DFT results

When α-TeO2(100) (P41212) (12.1-Å-thick slab) is calculated with PBEsol, the theoretical minimum vertical band gap is 2.882 eV. In the lab, bulk TeO2 (alpha-TeO2 (paratellurite), P41212) shows a smallest direct gap of 3.79 eV (powder, diffuse reflectance spectroscopy).
We ran HSE12s on the (100) surface of InAl2NP2 (Imm2) (3.8 Å film) and found that its theoretical minimum vertical band gap is 3.499 eV.
When a 2D sheet of ZrSe2I2 (C2/m) (2 monolayers) is calculated with rVV10, the theoretical minimum vertical band gap is 1.174 eV.
When BeZn3S2Se2 (R3m) is calculated with HSE06, the theoretical minimum vertical band gap is 2.873 eV.
When a sheet of MoSSe (Pnnm) (2 layers) is calculated with HSE06+D3, the theoretical minimum vertical band gap is 2.127 eV.
When NbTaP2(010) (Pc) (9.4-Å-thick slab) is calculated with HSE06, the theoretical minimum vertical band gap is 0.418 eV.
When a (110) film of TiRhAs (about 8 Å thick (on the ordered crystal's own axes)) is calculated with HSE06, the theoretical minimum vertical band gap is 0.611 eV.
When the (100) surface of Mg3S2Se (Immm) (3.7 Å film) is calculated with HSE12s, the theoretical minimum vertical band gap is 3.016 eV.
When MgCs2Br4(100) (I4/mmm) (13.4-Å-thick slab) is calculated with HSE06, the theoretical minimum vertical band gap is 4.776 eV.
We ran HSEsol on Al3GaInSb5(010) (Imm2) (8.8-Å-thick slab) and found that its theoretical minimum vertical band gap is 1.326 eV.
We ran HSE06 on HgBa2O2Br2(010) (C2/m) (8.5-Å-thick slab) and found that its theoretical minimum vertical band gap is 4.507 eV.
When HgKSe (C2/m) is calculated with r²SCAN, the theoretical minimum vertical band gap is 1.034 eV.
We ran r²SCAN+D3(BJ) on a 2D sheet of TiHf4SSe9 (Cm) (1L) and found that its theoretical minimum vertical band gap is 0.475 eV.
We ran LDA on a (110)-oriented surface of anatase (TiO2) (4.0-Å-thick slab) and found that its theoretical minimum vertical band gap is 1.838 eV. In the lab, bulk TiO2 (anatase, I41/amd) shows a smallest direct gap of 3.5 eV.
We ran HSE12 on BaTeI (Immm) and found that its theoretical minimum vertical band gap is 2.251 eV.
We ran mTASK on beta-PbO2(110) (14.1-Å-thick slab) and found that its theoretical minimum vertical band gap is 0.398 eV.
When the (100) surface of SrZnBiSb (I4/mmm) (4.5 Å film) is calculated with HISS+SOC, the theoretical minimum vertical band gap is 0.700 eV.
We ran HSE06+D3 on a 2D sheet of Y2CBr2 (R-3m) (1L) and found that its theoretical minimum vertical band gap is 1.724 eV and its hole effective mass mh* harmonically averaged over directions is 0.727 m_e.
We ran HSE06 on KCNSe(010) (P21/c) (11.2-Å-thick slab) and found that its theoretical minimum vertical band gap is 4.591 eV.
When GaCaLiN2 (P21/c) is calculated with PBEsol, the theoretical minimum vertical band gap is 2.321 eV.
When the (010) surface of Ga3N2P (Cmc21) (8.8 Å film) is calculated with HISS, the theoretical minimum vertical band gap is 3.109 eV.
We ran HSE06 on the (010) surface of YScInN3 (Pmmn) (11.8 Å film) and found that its theoretical minimum vertical band gap is 2.461 eV.
When TlKCl2(110) (Fm-3m) (10.6-Å-thick slab) is calculated with HSE06, the theoretical minimum vertical band gap is 4.776 eV.
When SnMgSr(100) (Pnma) (8.1-Å-thick slab) is calculated with HSE06 (remark: doubtful: the gap is so narrow that the bands may be crossed or inverted), the theoretical minimum vertical band gap is 0.195 eV.